Computed values

We ran PBEsol on a (100)-oriented Hf3Ge2 surface in P4/mbm, No. 127 (7.1 Å thick film) and found that its work function Φ is 3.94 eV.
When Ti4Ru2C3N3 in Pm, No. 6 is calculated with PBE, the V/N is 10.1 Å³ per atom.
We ran LDA on a two-dimensional structure of BN in P-6m2, No. 187 (2 monolayers) and found that its theoretical bandgap energy is 4.32 eV. In experiments on BN (P-6m2), the optical gap is 5.83 eV (film, 1 layer, UV-vis absorption).
We ran PBE on Ti3Ni3GeSi2 in P-6 and found that its ΔH_f is -0.76 eV atom⁻¹.
We ran SCAN on N substituting for O (3-fold site) in HfO2 in Pca21 (12.5% N) and found that its theoretical widest gap in the density of states around E_F is 2.334 eV and its theoretical HOMO-LUMO gap is 1.386 eV. Experimentally, undoped HfO2 (monoclinic, P21/c) has a band gap of 5.8 eV.
We ran r2SCAN on a (010)-oriented Cd3ZnTe4 surface in Cm, No. 8 (6.8 Å thick film) (remark: doubtful: it includes the strain energy of another functional's geometry) and found that its surface energy per unit area is 0.25 J/m2.
We ran r2SCAN on a (010)-oriented Cd2SiO4 surface in Pbam, No. 55 (9.7 Å thick film) and found that its electron affinity (EA) is 4.24 eV.
When a two-dimensional structure of MnNiCl4 is calculated with PBEsol, the electron affinity (EA) is 5.59 eV.
When a Ga substitutional on Si (Ga_{Si}) (site 2 of 2) in Ge3Si3N8 in C2, No. 5 (1/6 substitution) is calculated with r2SCAN+D3(BJ), the total spin magnetic moment of the cell is 1 Bohr magnetons and the largest local spin magnetic moment μ_spin is 0.082 Bohr magnetons.
We ran r2SCAN on a (100)-oriented Ru2GaP surface in P2_1, No. 4 (14.1 Å thick film) and found that its work function Φ is 4.64 eV.
We ran PBE on a neutral Ga vacancy defect (Vac_{Ga}) (site 1 of 3) in InGa3O6 in Cm, No. 8 (30-atom supercell) and found that its total spin magnetic moment of the cell is 3 Bohr magnetons and its largest local spin magnetic moment μ_spin is 0.542 Bohr magnetons.
We ran r2SCAN on a neutral Li interstitial defect (Li_{i}) in Ge13Si3 in Cm, No. 8 (Ge-rich limit, 32-atom supercell) (remark: doubtful: it includes the strain energy of another functional's geometry) and found that its formation energy is 0.14 eV.